Simulation summary

| Formula | Symmetry | Case | Theory | Result | measured |
|---|---|---|---|---|---|
| Al5As2P3 | R3m | under biaxial strain of -1.5% in the (0001) plane | r2SCAN | lattice constant a 3.871 Å; lattice constant c 48.50 Å; density 2.989 g/cm³; mean distance to the nearest neighbour 2.381 Å; shortest distance from Al to its first shell of neighbours 2.370 Å; longest distance from Al to its first shell of neighbours 2.450 Å | - |
| CuPd4La | Cmmm | - | r2SCAN | lattice constant a 5.471 Å; lattice constant b 8.793 Å; lattice constant c 4.434 Å; density 9.780 g/cm³; mean distance to the nearest neighbour 2.668 Å | - |
| Co4Ca2B4ON | Cmmm | - | r2SCAN | lattice constant a 4.879 Å; lattice constant b 10.32 Å; lattice constant c 4.878 Å; density 5.263 g/cm³; mean distance to the nearest neighbour 1.828 Å | - |
| PdBaO3 | C2/m | - | r2SCAN | lattice constant a 10.01 Å; lattice constant b 5.702 Å; lattice constant c 5.316 Å; density 6.486 g/cm³; mean distance to the nearest neighbour 2.158 Å; β of the conventional cell 100.2 ° | - |
| SrCaZnN2 | I4mm | - | HSE06 | lattice constant a 3.728 Å; lattice constant c 12.70 Å; density 4.160 g/cm³; mean distance to the nearest neighbour 2.079 Å; mean distance from Ca to its 5 nearest neighbours 2.605 Å | - |
| ZrSi2CGe2 | Imm2 | +1.5% biaxial strain in the (100) plane | r2SCAN | lattice constant a 3.160 Å; lattice constant b 3.941 Å; lattice constant c 18.40 Å; density 4.414 g/cm³; mean distance to the nearest neighbour 2.199 Å; shortest distance from Ge to its first shell of neighbours 2.408 Å | - |
| HfPbK2Te4 | P2/m | P = 0.5 GPa | HSE06 | lattice constant a 7.881 Å; lattice constant b 4.372 Å; lattice constant c 8.419 Å; density 5.816 g/cm³; mean distance to the nearest neighbour 3.096 Å; shortest distance from Hf to its first shell of neighbours 2.879 Å | - |
| Ga3CuIn2O6 | C2/m | under biaxial strain of +1.5% in the (001) plane | r2SCAN | lattice constant a 5.228 Å; lattice constant b 9.028 Å; lattice constant c 6.550 Å; density 6.662 g/cm³; mean distance to the nearest neighbour 2.015 Å; shortest distance from O to its first shell of neighbours 1.956 Å | - |
| CuRhIrTi | Pmmm | - | r2SCAN | lattice constant a 3.530 Å; lattice constant b 3.911 Å; lattice constant c 3.929 Å; density 12.45 g/cm³; mean distance to the nearest neighbour 2.634 Å | - |
| In3BN4 | P-43m | P = 6 GPa | r2SCAN | lattice constant a 4.592 Å; density 7.052 g/cm³; mean distance to the nearest neighbour 1.816 Å; shortest distance from B to its first shell of neighbours 1.623 Å; longest distance from B to its first shell of neighbours 1.623 Å; change in volume -3.125 % | - |
| B6P2AsSb3 | P3m1 | - | r2SCAN | lattice constant a 3.483 Å; lattice constant c 17.33 Å; density 5.171 g/cm³; mean distance to the nearest neighbour 2.082 Å; shortest distance from B to its first shell of neighbours 1.955 Å; longest distance from B to its first shell of neighbours 2.299 Å | - |
| MoV2O8 | Cmm2 | - | r2SCAN | lattice constant a 3.641 Å; lattice constant b 19.15 Å; lattice constant c 4.145 Å; density 3.745 g/cm³; mean distance to the nearest neighbour 1.719 Å; shortest distance from V to its first shell of neighbours 1.580 Å | a = 3.62, b = 19.4, c = 4.13 Å (diffraction, on the paper's own axes) |
| BiCuS2 | Pnma | - | r2SCAN | lattice constant a 6.221 Å; lattice constant b 3.913 Å; lattice constant c 14.46 Å; density 6.354 g/cm³; mean distance to the nearest neighbour 2.367 Å; shortest distance from Bi to its first shell of neighbours 2.568 Å | a = 6.134, b = 3.911, c = 14.548 Å (diffraction, on the paper's own axes), density 6.38 g/cm³ (emplectite, 298 K, specific gravity) |
| 4H-SnS2 | - | - | r2SCAN+D3(BJ) | lattice constant a 3.658 Å; lattice constant c 11.90 Å; density 4.403 g/cm³; mean distance to the nearest neighbour 2.568 Å; shortest distance from S to its first shell of neighbours 2.568 Å; longest distance from S to its first shell of neighbours 2.569 Å | a = 3.645 Å (4H); SnS2 (α): density 4.5 g/cm³ |
| BaTeSe2 | P4mm | under biaxial strain of -1% in the (001) plane | r2SCAN | lattice constant a 5.359 Å; lattice constant c 4.366 Å; density 5.600 g/cm³; mean distance to the nearest neighbour 2.932 Å; shortest distance from Se to its first shell of neighbours 2.763 Å; longest distance from Se to its first shell of neighbours 2.763 Å | - |
| PtS2Cl6 | P-1 | P = 6 GPa | r2SCAN+D3(BJ) | lattice constant a 4.717 Å; lattice constant b 5.511 Å; lattice constant c 7.544 Å; density 4.250 g/cm³; mean distance to the nearest neighbour 2.104 Å; shortest distance from Pt to its first shell of neighbours 2.242 Å | PtS2Cl6 (P-1): a = 4.339, b = 6.821, c = 8.174 Å (on the paper's own axes) |
| AlIn3P2As2 | R3m | - | r2SCAN | lattice constant a 4.170 Å; lattice constant c 40.91 Å; density 4.717 g/cm³; mean distance to the nearest neighbour 2.523 Å | - |
| SnScTe | P4/nmm | P = 4 GPa | r2SCAN | lattice constant a 4.026 Å; lattice constant c 8.845 Å; density 6.747 g/cm³; mean distance to the nearest neighbour 2.934 Å; shortest distance from Sc to its first shell of neighbours 2.977 Å; longest distance from Sc to its first shell of neighbours 3.174 Å | - |
| Pt | P63/mmc | - | r2SCAN | lattice constant a 2.761 Å; lattice constant c 9.293 Å; density 21.12 g/cm³; mean distance to the nearest neighbour 2.761 Å | Pt (native platinum, Fm-3m): density 21.45 g/cm³ |
| GeO2 | Pna21 | +1% uniaxial strain along [100] | r2SCAN | lattice constant a 5.198 Å; lattice constant b 7.095 Å; lattice constant c 5.049 Å; density 3.732 g/cm³; mean transverse strain -0.181 % | unstrained GeO2 (α, tetragonal, P42/mnm): density 6.239 g/cm³ (293 K) |
| TlInCd2F4Cl2 | I4mm | - | r2SCAN | lattice constant a 6.260 Å; lattice constant c 10.78 Å; density 5.430 g/cm³; mean distance to the nearest neighbour 2.407 Å; shortest distance from Cd to its first shell of neighbours 2.240 Å; longest distance from Cd to its first shell of neighbours 2.534 Å | - |
| InScSe3 | P21/m | - | r2SCAN | lattice constant a 6.880 Å; lattice constant b 4.022 Å; lattice constant c 10.62 Å; density 4.705 g/cm³; mean distance to the nearest neighbour 2.586 Å; β of the conventional cell 107.6 ° | - |
| CuRuHfSi2 | I-4m2 | under biaxial strain of +1.5% in the (001) plane | r2SCAN | lattice constant a 3.801 Å; lattice constant c 10.19 Å; density 9.005 g/cm³; mean distance to the nearest neighbour 2.445 Å; shortest distance from Hf to its first shell of neighbours 2.921 Å; longest distance from Hf to its first shell of neighbours 3.179 Å | - |
| K2Li4LaAcAs4 | C2/m | -0.5% biaxial strain in the (001) plane | r2SCAN | lattice constant a 18.98 Å; lattice constant b 4.469 Å; lattice constant c 7.795 Å; density 4.238 g/cm³; mean distance to the nearest neighbour 2.815 Å; shortest distance from La to its first shell of neighbours 3.163 Å | - |